Formula	Symmetry	Case	Functional	Result	expt.
K2Si2O5	Cc	-	r2SCAN+rVV10	density 2.51 g/cm³; energy above competing phases -3 meV/atom; cohesive energy 5.63 eV/atom	K2Si2O5 (amorphous): density 2.468 g/cm³
Zr3Nb2Ge3B	P63/mcm	-	DFT-r2SCAN	density 7.56 g/cm³; energy above competing phases 15 meV/atom; cohesive energy 6.17 eV/atom; states at Fermi level 0.32 per eV per atom	-
MgCoSi	P4/nmm	-	DFT-r2SCAN	phonon-limited resistivity at 300 K along the best direction in r2SCAN 10.70 μΩ cm; ratio of the highest to the lowest resistivity by direction in r2SCAN 1.17; phonon-limited resistivity at 77 K by Ziman's formula in r2SCAN 1.23 μΩ cm; rise of the phonon-limited resistivity with temperature at 300 K 0.40 % per K; Drude lifetime of the electrons at 300 K in r2SCAN 16.9 fs; plasma energy in r2SCAN 4.94 eV	-
Hf2Ge2Te5Se	Cm	-	r2SCAN+rVV10	volume 29.7 Å³/atom	-
NaYPd2	Fm-3m	-	DFT-r2SCAN	formation energy -0.51 eV/atom	-
SmCrS3	Pnma	-	DFT-r2SCAN	density-of-states mass of the electrons 0.53 mₑ; electron mass in the lightest direction 0.35 mₑ; electron mass in the heaviest direction 0.82 mₑ; electrons' distance to the next band at their edge 0.64 eV; density-of-states mass of the holes 0.72 mₑ; hole mass in the lightest direction 0.35 mₑ	-
Pd3In	Pmmn	-	DFT-r2SCAN	phonon-limited resistivity at 300 K 5.5 μΩ cm	-
Sc2AlBO6	P21/m	temperature: 300	Boltzmann equation in PET-MAD, on a structure that the potential relaxed and DFT didn't	mean lattice thermal conductivity at 300 K by the Boltzmann equation in a learned potential 12.06 W/(m K); lattice thermal conductivity in its best direction at 300 K by the Boltzmann equation in a learned potential 21.26 W/(m K); lattice thermal conductivity in its worst direction at 300 K by the Boltzmann equation in a learned potential 6.19 W/(m K); ratio of the best direction's lattice thermal conductivity to the worst's at 300 K by the Boltzmann equation in a learned potential 3.43; mean lattice thermal conductivity with one isotope of each element at 300 K by the Boltzmann equation in a learned potential 12.12 W/(m K); mean width of the phonons, as a share of their frequency, at 300 K by the Boltzmann equation in a learned potential 1.0 %	-
Pb2TeSe	R-3m	-	derived from perturbation theory for the dielectric response (r2SCAN)	largest principal refractive index 4.53; mean Born charge of Pb 5.29 e	-
Pb3BiCuSnTe6	P63	-	DFT-PBEsol	net magnetic moment 0.00 μB/atom	-
ScIrC	P213	-	PBEsol with the coupling to phonons	Sommerfeld coefficient γ 3.55 mJ/(mol K²)	-
CsCl-type TlBr	Pm-3m	-	r2SCAN+rVV10	theoretical least direct gap 2.18 eV	smallest direct gap 3.05 eV (optical)